| formula | symmetry | system | method | remark | result | expt. |
|---|---|---|---|---|---|---|
| rhombohedral ordered Mg0.8Zn0.2Se | R3m | - | TASK | - | calculated bandgap 3.59 eV | - |
| hexagonal Al2GaN3 | P6_3mc | at 16 gigapascals | r2SCAN meta-GGA | without LO-TO splitting | ω_max(Γ) 930 cm^-1 | - |
| tetragonal Au6PdAl | I4/mmm | lattice parameters set to MgPdAu6 values | TM | - | density of states N(E) averaged over approximately E_F ± 0.2 eV 0.305 states/eV per atom | - |
| orthorhombic MoScN3 | Ama2 | - | rev-vdW-DF2 | - | harmonic average of the effective mass of holes over crystal directions 0.692 m0 | - |
| trigonal Al3CuTi4 | P3m1 | - | SevenNet-l3i5 (machine-learned potential) | without LO-TO splitting | ω_max(Γ) 331 cm^-1 | - |
| PtNi2Si4 | R-3m | - | HSEsol | - | average volume per atom 13.2 Å³/atom | - |
| 2H-WTe2 | P63/mmc | -0.8% uniaxial strain along [0001] | r²SCAN+rVV10 | - | average transverse strain 0.055 % | - |
| monoclinic titanium disulfide | P2_1/c | - | DFT-LDA | - | average volume per atom 16.7 Å³/atom | TiS2 (C2/m): volume = 39.12 Å³/atom (diffraction) |
| rhombohedral Zn4PdY | R3m | - | MACE-MPA-0 (machine-learned potential) | - | ΔE_f -0.41 eV per atom | - |
| tetragonal RuNi2Nb2Ti | I4/mmm | - | r2SCAN meta-GGA | - | ΔE_f -0.29 eV per atom | - |
| trigonal HfScN | P3m1 | - | HSE06 hybrid DFT | - | wavenumber of the lowest-lying optical phonon at the Brillouin zone centre (negative if imaginary) 174.0 cm^-1 | - |
| tetragonal GaLaY2N | P4/mmm | - | optB88-vdW | - | density of states N(E) averaged over approximately E_F ± 0.2 eV 0.416 states/eV per atom | - |
| cubic RhAsSe | P2_13 | biaxial ε_∥ = -1.5%, (111) plane | DFT (PBEsol) | - | static dielectric constant 25.9 | - |
| tetragonal Al6CuLa | P4/mmm | - | DFT (PBEsol) | - | average volume per atom 18.9 Å³/atom | - |
| orthorhombic GaZn2SrGe | Fmm2 | - | DFT (PBEsol) | doubtful: it relaxed to a cell whose proportions differ from the given one's by over 8% | density of states N(E) averaged over approximately E_F ± 0.4 eV 0.234 states/eV per atom | - |
| ZnSiN2 | R3m | - | TASK | - | conduction-band effective mass 0.28 m0 | - |
| tetragonal Sn2Ta | I4/mcm | - | vdW-DF3-opt2 | - | average volume per atom 22.2 Å³/atom | Sn2Ta (Fddd): volume = 22.04 Å³/atom (diffraction) |
| Ti2W2CN | Imm2 | - | optB88-vdW | - | ΔE_f -0.71 eV per atom | - |
| TiBiSe2 | P-6m2 | - | r2SCAN meta-GGA | - | wavenumber of the lowest-lying optical phonon at the Brillouin zone centre (negative if imaginary) 38.18 cm^-1 | - |
| trigonal SnCd5S4Se2 | P-3m1 | lattice parameters set to Pb5SnS4Se2 values | DFT (PBEsol) | - | wavenumber of the lowest-lying optical phonon at the Brillouin zone centre (negative if imaginary) -114.7 cm^-1 | - |
| cubic ordered Cd0.25Zn0.75S | P-43m | - | r2SCAN meta-GGA | - | ΔE_f -0.94 eV per atom | - |
| orthorhombic zinc metavanadate | Amm2 | - | r2SCAN meta-GGA | - | static dielectric constant 13.4 | ZnV2O6 (C2/m): static permittivity = 14.6 (polycrystal, microwave dielectric measurement) |
| rhombohedral ZnCu2Sr | R-3m | - | r2SCAN meta-GGA | - | density of states N(E) averaged over approximately E_F ± 0.2 eV 0.424 states/eV per atom; average Fermi velocity 7.429 10⁵ m/s; direction-averaged ω_p 6.156 eV; Drude plasma frequency for light polarized in the basal plane 7.106 eV; free-carrier plasma energy in the c direction 3.563 eV; product of resistivity and electron mean free path, averaged over directions 11.43 10⁻¹⁶ Ω m² | - |
| trigonal Pb3Sn3Si2 | P3m1 | - | DFT-LDA | without LO-TO splitting | ω_max(Γ) 417 cm^-1 | - |
| tetragonal CdBeGeS4 | I-4 | - | DFT (PBEsol) | - | bulk modulus B_0 50 GPa | - |
| hexagonal LiRbSe | P-6m2 | - | r2SCAN meta-GGA | - | average volume per atom 28.2 Å³/atom | - |
| tetragonal ordered Cd1.5Zn0.5In | P4/mmm | - | r2SCAN meta-GGA | - | ρ 7.987 g/cc; mean distance to the closest neighbouring atom 3.022 Å; a-axis length 3.149 Å; c-axis length 13.26 Å; mean first-shell distance ⟨R⟩ for the Cd site 3.174 Å | - |
| tetragonal Al2Pt2La | I4/mmm | - | HSE06 hybrid DFT | - | density of states N(E) averaged over approximately E_F ± 0.2 eV 0.539 states/eV per atom | - |
| VTaO4 | F222 | - | HSE06 hybrid DFT | not the ground state; doubtful | calculated bandgap 1.62 eV | - |
| rhombohedral ordered Hg0.2Cd0.8S0.2Te0.8 | R3m | +1.6% (0001) biaxial strain, out-of-plane dimension fixed | r2SCAN meta-GGA | - | wavenumber of the lowest-lying optical phonon at the Brillouin zone centre (negative if imaginary) 18.47 cm^-1 | - |
| H4PbNCl3 | R3 | +1.12% shear strain between [1-100] and [0001] | HSE06 hybrid DFT | - | calculated E_g (direct) 3.755 eV | - |
| CoV | Pm-3m | - | DFT-LDA | - | average volume per atom 11.2 Å³/atom | - |